According to HSE06, indium trifluoride (space group R$\bar{3}$c) has a cell length a of 5.623 Å and a c lattice constant of 14.378 Å. Measurements on it find a = 5.419, c = 14.43 Å (VF3 type).
According to PBE0, zincochromite (zinc chromite) has a spin magnetic moment μ$_S$ on the chromium atom of 2.45 μB.
According to LAK, HgBaS$_2$ (space group Pmc2$_1$) has a cell length a of 4.292 Å, a b of 14.753 Å and a c lattice constant of 7.504 Å. Measurements on it find a = 4.217, b = 14.409, c = 7.335 Å (296 K, diffraction, on the paper's own axes).
According to LAK, CdSiP2 (space group I-42d) has a polycrystalline shear modulus G of 44.2 GPa, an effective isotropic Young modulus Y of 112 GPa, an aggregate Poisson's ratio of 0.269, a C$_{11}$ of 128 GPa, a C$_{12}$ of 55.5 GPa and a C$_{13}$ of 63.5 GPa.
According to HSE06, V$_4$Ba$_2$Te$_3$O$_{18}$ (space group C2/c) has a theoretical smallest valence-to-conduction band separation at the same k-point of 4.36 eV.
At the rev-vdW-DF2 level, Au$_2$Ti (space group I4/mmm) shows a spin magnetic moment μ$_S$ on the titanium atom of 0.41 μB.
At the r2SCAN level, double perovskite NbAlCa$_2$O$_6$ shows a cell length a of 5.360 Å, a b of 5.425 Å, a c lattice constant of 9.296 Å and an angle between the a and c axes of 125.08 deg. When it is measured, a = 5.378, b = 5.415 Å (X-ray powder diffraction, on the paper's own axes).
According to r²SCAN+D3, monoclinic dibarium titanate has a heat of formation of -3.32 eV atom⁻¹. As measured, it has a formation enthalpy of -2243 kJ/mol.
At the revTPSS level, rock-salt CsF (space group Fm-3m) shows a polycrystalline shear modulus G of 9.66 GPa, an effective isotropic Young modulus Y of 25.2 GPa, an aggregate Poisson's ratio of 0.302, a C$_{11}$ of 39.9 GPa, a C$_{12}$ of 11.8 GPa and a C$_{13}$ of 11.8 GPa. Experimentally, it has a shear modulus of 9.61 GPa (NaCl structure, polycrystal, 298 K, Voigt-Reuss-Hill average of single-crystal constants, from single-crystal elastic constants), a Young's modulus of 25.41 GPa (NaCl structure, polycrystal, 298 K, Voigt-Reuss-Hill average of single-crystal constants, from single-crystal elastic constants), a Poisson's ratio of 0.323 (NaCl structure, polycrystal, 298 K, Voigt-Reuss-Hill average of single-crystal constants, from single-crystal elastic constants), a C11 of 44.06 GPa (NaCl structure) and a C12 of 13.8 GPa (NaCl structure, single crystal, 298 K, adiabatic, ultrasonic).
According to MS2, lanthanum copper oxytelluride (space group P4/nmm) has a cell length a of 4.146 Å and a c lattice constant of 9.247 Å. When it is measured, a = 4.178 Å (single crystal, 153 K, single-crystal X-ray diffraction).
At the r²SCANh level, uranium disilicide (space group I4$_1$/amd) shows a heat of formation of -0.56 eV atom⁻¹. Experiment gives USi2 (I41/amd) a formation enthalpy of -131 kJ/mol (direct-reaction calorimetry).
At the r²SCAN+D3 level, dwornikite (NiSO$_4$·H$_2$O) shows a K$_0$ of 72 GPa. Experiment gives NiSO4·H2O (C2/c) a bulk modulus of 60 GPa (monoclinic kieserite type (alpha), high-pressure crystallography).
According to r2SCAN, B20 chromium monosilicide has a heat of formation of -0.17 eV atom⁻¹. When it is measured, the formation enthalpy is -53.3 kJ/mol, or -0.276 eV/atom (298 K, Knudsen effusion mass spectrometry).
According to PBE0, SnCu$_2$Tl$_2$S$_4$ (space group Ibam) has a heat of formation of -0.42 eV atom⁻¹.
At the HSE06 level, MnNb2O6 (space group Pbcn) shows an ion-clamped dielectric constant of 4.74.
According to revPBE, gadolinium hexaboride (space group Pm$\bar{3}$m) has a spin magnetic moment μ$_S$ on the gadolinium atom of 6.78 μB. Experimentally, it has an ordered moment of 6.9 μB (for Gd, by neutron diffraction).